| formula | space group | case | functional | cell volume per atom [A^3/atom] | expt. |
|---|---|---|---|---|---|
| InAlP2 | P-4m2 | - | r²SCAN | 22.9 | - |
| monoclinic MgGa2Te2Se2 | C2, no. 5 | - | r2SCAN+rVV10 | 28.5 | - |
| orthorhombic La-Pd-Cu compound La3Pd2Cu9 | Immm, no. 71 | - | r²SCAN | 17.2 | - |
| fcc copper | - | - | r2SCAN+rVV10 | 11.3 | volume = 11.50 Å³/atom (diffraction) |
| triclinic barium ruthenium vanadium oxide Ba12Ru3VO28 | P1, no. 1 | - | r²SCAN | 16.2 | - |
| monoclinic Sc6Sb5Se | C2/m, no. 12 | - | r²SCAN | 24.6 | - |
| trigonal tantalum niobium carbide Ta2NbC3 | P-3m1, no. 164 | - | r²SCAN | 11.2 | - |
| orthorhombic lanthanum hafnium selenide La2HfSe5 | Pnma, no. 62 | - | r2SCANh | 25.0 | - |
| Er3Cu3Sb4 | I-43d | - | HSE06+D3 | 20.1 | - |
| tetragonal Sr3Co2O4Cl2 | I4/mmm, no. 139 | - | r²SCAN | 16.2 | - |
| monoclinic NaGeSbO5 | C2/c, no. 15 | - | r2SCAN+rVV10 | 12.2 | volume = 12.21 Å³/atom (diffraction) |
| orthorhombic Ca-Bi compound CaBi2 | Cmcm, no. 63 | - | r2SCAN+rVV10 | 30.6 | volume = 30.82 Å³/atom (diffraction) |
| rhombohedral mercury(II) orthoborate | R-3c, no. 167 | - | r2SCAN+rVV10 | 13.3 | volume = 13.55 Å³/atom (293 K, diffraction) |
| triclinic Bi7CoSb24Se48 | P1, no. 1 | - | r2SCAN+rVV10 | 28.3 | - |
| Mn3Pd5 | Cmmm | - | r²SCAN | 14.9 | - |
| rhombohedral yttrium silver selenide Y4AgSe3 | R-3m, no. 166 | - | r²SCAN | 24.6 | - |
| scheelite terbium orthovanadate | - | - | r²SCAN | 11.9 | TbVO4 (I41/amd): volume = 13.58 Å³/atom (diffraction) |
| anatase TiO2 | I41/amd | - | r2SCANh | 11.3 | volume = 12.01 Å³/atom (diffraction) |
| rhombohedral scandium indium selenide ScInSe2 | R-3m, no. 166 | - | HSE06 | 25.6 | - |
| tolovkite (IrSbS) | P213 | - | r2SCAN+rVV10 | 18.5 | IrSbS (Pca21): volume = 18.23 Å³/atom (diffraction) |
| Tm5ZrIr6 | Cmmm | - | r²SCAN | 18.7 | - |
| rhombohedral Hf12Mo4C15F | R3m, no. 160 | nonmagnetic calculation | r²SCAN | 12.0 | - |
| orthorhombic Sr-Ir compound SrIr | Cmcm, no. 63 | - | r2SCAN+rVV10 | 27.5 | - |
| cubic calcium tin oxide Ca6SnO8 | Fm-3m, no. 225 | - | HSE06 | 14.4 | - |